Ca2TiRuO6 [I4/m]
functional: SevenNet-0 (machine-learned potential)
remark: without LO-TO splitting
ω_max(Γ): 739 cm-1

tetragonal CGe₂O₂ [#119]
functional: DFT (LDA)
bulk modulus: 79 GPa

BeZnS2 [P3m1], -1.5% biaxial strain in the (0001) plane
functional: DFT-PBE
static k value: 8.2

rhombohedral BiSb₃SeTe₅ [#160], uniaxial ε_[11̄00] = +3%, ε⊥ = 0
functional: r²SCAN+D4
remark: doubtful: the gap is so narrow that the bands may be crossed or inverted
calculated bandgap energy: 0.12 eV

T′-La₂O₄Pd [#139]
functional: DFT-PBEsol
E_f: -2.37 eV atom⁻¹

rhombohedral CN₃Ti₄ [#166], -1.5% isotropic strain within the (0001) plane
functional: GFN1-xTB (tight binding)
volume: 9.2 Å^3/atom

MnCoB [Fmmm]
functional: DFT-PBE
net magnetization: 0.75 μ_B/atom

Se [P3121], -3% biaxial strain in the (0001) plane
functional: r²SCAN+D3(BJ)
remark: doubtful: it relaxed to a cell whose proportions differ from the given one's by over 8%
calculated bandgap energy: 0.80 eV
observed: unstrained Se (grey (trigonal), P3121): band gap = 1.8 eV

trigonal GaInN₂ [#156], +1.5% uniaxial deformation along [11̄00]
functional: HSE06@PBE
calculated bandgap energy: 1.29 eV
observed: In0.5Ga0.5N (alloy, wurtzite, P63mc): band gap = 1.75 eV (film, 295 K, optical absorption)

tetragonal mercurous chloride [#139], +2% isotropic strain within the (100) plane
functional: rev-vdW-DF2
CBM effective mass: 0.72 m_0

monoclinic AgCo₅Cu₂ [#6]
functional: MACE-MPA-0 (machine-learned potential)
lowest zone-centre optic mode frequency (negative when imaginary): 77.50 cm-1

hexagonal vanadium nitride [#194], -1% isotropic strain within the (0001) plane
functional: DFT (LDA)
DOS within ~0.2 eV of EF: 0.361 states/eV per atom
average Fermi velocity: 2.783 10⁵ m/s